DFT results

Mn3GeC in I4/mcm; r2SCAN meta-GGA; volume: 12 Å³ per atom [experimental value: volume 11.68 Å³/atom (diffraction)]
Lu2GaNbO6 in P21/c, No. 14; r2SCAN meta-GGA; volume: 13 Å³ per atom
NaCoAlH5 in P4/nmm, No. 129; r2SCAN meta-GGA; volume: 8 Å³ per atom
Sc9Cl11 in Amm2, No. 38; r2SCAN meta-GGA; volume: 27 Å³ per atom